Benchmark for RbEr2Cu3S5 (Cmcm)

Volume
- lab: 20.28 Å³/atom (diffraction)
- calculated, DFT-r2SCAN: 20.14 Å³/atom